Computed values

HISS gives Sn-site Al (AlSn) (site 1 of 2) in CaRu4Sn6 (No. 121) (1 in 18) an electronic density of states near the Fermi level (within about 0.4 eV) of 0.427 states/eV per atom.
GGA-PBEsol predicts that Sc-site W (WSc) (8-fold site) in Sc5Ge3 (No. 193) (1 in 20) has a substitutional energy of 1.69 eV.
PET-MAD-S 1.6+D3(BJ) (machine-learned potential) gives In4Nb2VPO16 (No. 44) a transverse acoustic velocity vT in polycrystalline form of 2.826 km/s and a θD from elastic constants of 393.4 K.
MACE-MPA-0 (machine-learned potential) gives a neutral Sb-on-Ni antisite (site 1 of 3) in Ni6Sb (P4/mmm) (28-atom cell, Sb-rich) a formation energy of -0.12 eV.
r²SCAN gives Li3Ag6Au2 (No. 12) an electronic density of states near the Fermi level (within about 0.4 eV) of 0.256 states/eV per atom and an energy of mixing ΔE_mix (reference states: Li3Au8 and Li3Ag8, both in space group C2/m) of -29.66 meV atom⁻¹.
r²SCAN gives Co3B (No. 62) an electronic density of states near the Fermi level (within about 0.4 eV) of 0.829 states/eV per atom, a degree of spin polarisation around EF of -64.47 % and a maximum site-projected spin moment of 1.481 μB. In the lab, Co3B (Pnma) shows an ordered moment of 1.116 μB (for Co, saturation magnetization).
vdW-DF3-opt1 predicts that ZrNbN (No. 129) has an electronic density of states near the Fermi level (within about 0.2 eV) of 0.478 states/eV per atom.
GGA-PBEsol predicts that a neutral vanadium vacancy (Vac_V) (site 4 of 5) in V11Fe (No. 12) (24-atom cell) has an electronic density of states near the Fermi level (within about 0.4 eV) of 1.379 states/eV per atom.
r²SCAN predicts that the (010) La6Te3SeS2 surface (No. 12) (19.3 Å film) has a calculated energy gap of 0.00 eV.
r2SCAN+SOC gives Si-site Al (AlSi) in Co2HfSi2 (No. 139) (1 in 10) (remark: doubtful: it includes the strain energy of another functional's geometry) a substitutional energy of 1.10 eV.
rev-vdW-DF2 gives the (100) ordered Hf0.8Ti0.2C surface (No. 87) (3.6 Å film) (remark: doubtful: it includes the strain energy of another functional's geometry) an E_surf of 2.85 J/m².
r²SCAN predicts that a neutral Al vacancy (VAl) (next to 4 As) in In3Al3P2As4 (No. 21) (24-atom cell, from the pure elements) has a formation energy of 4.36 eV.
r²SCAN predicts that Zr4Ir4FeCoNi2Al4 (No. 121) (remark: doubtful: it includes the strain energy of another functional's geometry) has a formation energy of -0.79 eV per atom.
optB88-vdW predicts that Sr2AgZn (No. 38) (remark: doubtful: it includes the strain energy of another functional's geometry) has a formation energy of -0.33 eV per atom.
rVV10 predicts that Mo-site vanadium (site 1 of 3) in WMo3SSe7 (No. 156) (1 in 12) has a substitutional energy of 0.02 eV.
HSE gives Mg8S6TeSe (No. 121) an absorption edge at α = 10 μm⁻¹ of 4.958 eV, a reflectance (589 nm) of 12.27 %, a 589 nm refractive index of 2.078, an extinction coefficient at 589 nm of 0.000, a 193 nm refractive index of 2.871 and an extinction coefficient at 193 nm of 1.309.